First-principles data

We ran DFT-PBEsol on PdNi₂Co (Cmmm) (lattice fixed to that of CoNi₂Cu) and found that its magnetic moment is 0.84 Bohr magnetons per atom.
We ran r²SCAN+rVV10 on ReNbS₂Se₂ (P3m1) and found that its density of states N(E) averaged over approximately EF ± 0.2 eV is 0.740 states/eV per atom.
When a 2D slab of H₂MnO₂ (-1% in-plane biaxial strain) is calculated with PBE+D2, the maximum atom-resolved spin moment is 4.146 Bohr magnetons.
When BHfN2Cl (I-4m2) is calculated with vdW-DF-cx, the electron effective mass is 1.22 m0.
We ran MACE-MPA-0 (machine-learned potential) on Ni₂MnCo₂W₅ (P4/mmm) and found that its ΔEf is 0.20 eV/atom.
When Nb₃HfN₄ (Pmm2) is calculated with DFT-PBEsol, the maximum first-shell bond length around nitrogen is 2.226 Å.
We ran DFT (LDA) on B2 AlRu (Pm-3m) and found that its density of states N(E) averaged over approximately EF ± 0.2 eV is 0.784 states/eV per atom and its Fermi velocity averaged over the Fermi surface is 5.640 10⁵ m/s.
When HgZnTe2 (P63mc) is calculated with Stillinger-Weber (force field), the lowest zone-center optical phonon frequency (negative if imaginary) is 26.37 cm^-1.
When K₂TeBr₃I₃ (R3m) is calculated with DFT-PBE, the V/N is 42.9 Å^3/atom.
We ran DFT-PBEsol on D019 Ti3Ga (P63/mmc) and found that its computed bandgap is 0.00 eV.
When In₄Te₅O (Cm) is calculated with HSE06@PBE, the computed bandgap is 1.32 eV.
We ran DFT-PBEsol on NiCoB2 (P21/m) (-1% uniaxial strain along [100]) and found that its V/N is 7.7 Å^3/atom.
We ran DFT-PBEsol on tetragonal SrC₂ (uniaxially strained by -3% along [110]) and found that its V/N is 18.3 Å^3/atom. Measurements on unstrained SrC2 (I4/mmm) find a volume of 19.09 Å³/atom (diffraction).
When Ga2Al3P2As3 (Imm2) is calculated with revTPSS, the ΔEf is -0.43 eV/atom.
When alpha-Sn (Fd-3m) (external pressure of 0.5 GPa) is calculated with r²SCAN+D3(BJ), the V/N is 34.3 Å^3/atom. Experiment gives Sn (Fd-3m) at ambient pressure a volume of 34.19 Å³/atom (diffraction).
We ran PET-MAD-S 1.6 (machine-learned potential) on InAgTe₂ (R3m) (biaxial ε∥ = -0.8%, (11-20) plane) and found that its V/N is 33.8 Å^3/atom. In experiments on unstrained InAgTe2 (I-42d), the volume is 33.02 Å³/atom (diffraction).
When WHfN₂ (P-6) is calculated with DFT-PBE, the unit cell dimension a is 5.253 Å, the cell parameter along the c axis is 5.856 Å, the density ρ is 13.89 g/cm^3 and the average distance from each atom to its closest neighbor is 2.101 Å.
When WC-type NbN (P-6m2) is calculated with SevenNet-l3i5 (machine-learned potential), the lowest zone-center optical phonon frequency (negative if imaginary) is 434.0 cm^-1.
We ran DFT (r2SCAN) on Ta2Nb2V3N7 (C2/m) and found that its density of states N(E) averaged over approximately EF ± 0.4 eV is 0.522 states/eV per atom.
When VTaTi₆C₄ (Cm) (external pressure of 9 GPa) is calculated with DFT (r2SCAN), the V/N is 12.4 Å^3/atom.
When Sr2TiPbO6 (Amm2) is calculated with DFT-PBE, the V/N is 14.5 Å^3/atom.
We ran DFT-PBEsol on AlW3 (Fm-3m) (remark: doubtful) and found that its Fermi velocity averaged over the Fermi surface is 4.649 10⁵ m/s.
We ran DFT (r2SCAN) on CdIn2Se4 (Ama2) and found that its computed bandgap is 0.89 eV. As measured, CdIn2Se4 (α, P-42m) has a band gap of 1.55 eV (indirect, photoconductivity).
We ran DFT-PBE on WTeMo₂O₁₂ (I4mm) (biaxial ε∥ = +3%, (001) plane) and found that its out-of-plane strain normal to (001) is -0.670 %.
We ran AM05 on gamma-CuBr (F-43m) and found that its electron effective mass is 0.13 m0. Measurements on CuBr (F-43m) find an electron mass of 0.21 m_e (zinc blende).
We ran DFT-PBEsol on TiZrHf₂O₈ (C222) (biaxial ε∥ = +4.5%, (001) plane) (remark: doubtful) and found that its electron effective mass is 1.00 m0.
We ran DFT (r2SCAN) on PdTiGe (P-62m) (biaxial ε∥ = -1.5%, (0001) plane) and found that its density of states N(E) averaged over approximately EF ± 0.2 eV is 0.489 states/eV per atom, its total energy per atom referenced to zero strain is 4.635 meV atom⁻¹ and its average of the two in-plane principal stresses (tension taken as positive) is -3.172 GPa.
We ran DFT-PBE on SnMgO₂ (P3m1) (lattice fixed to that of MgZnO₂) and found that its average distance from each atom to its closest neighbor is 1.950 Å and its mean bond length between the Sn site and its 4 nearest neighbours is 2.181 Å.
When Pt₂CoFe (Cmmm) is calculated with DFT (r2SCAN), the magnetic moment is 1.52 Bohr magnetons per atom.
We ran DFT-PBEsol on Pb₄Pt (P4/nbm) and found that its density of states N(E) averaged over approximately EF ± 0.2 eV is 0.504 states/eV per atom.
We ran DFT-PBEsol on Zr₂CS MAX phase (P6₃/mmc) (biaxial ε∥ = -1.2%, (11-20) plane) and found that its density of states N(E) averaged over approximately EF ± 0.2 eV is 0.196 states/eV per atom, its total energy per atom referenced to zero strain is 5.197 meV atom⁻¹ and its average of the two in-plane principal stresses (tension taken as positive) is -4.525 GPa.
We ran vdW-DF-cx on LiPbTiH6 (P4/nmm) (remark: doubtful: it includes the strain energy of another functional's geometry) and found that its total energy with respect to the F-43m-ordered phase is 29.41 meV atom⁻¹.